Calculated properties

compound & space group & system & functional & result & experiment \\
\hline
rock-salt TaC & Fm$\bar{3}$m & - & DFT-PBEsol & volume 10.9 Å³ per atom & volume = 11.04 Å³/atom (diffraction) \\
BN & Fmm2 & 2 GPa & GFN1-xTB (tight binding) & hole mass (harmonic mean over directions) 1.410 m_e & - \\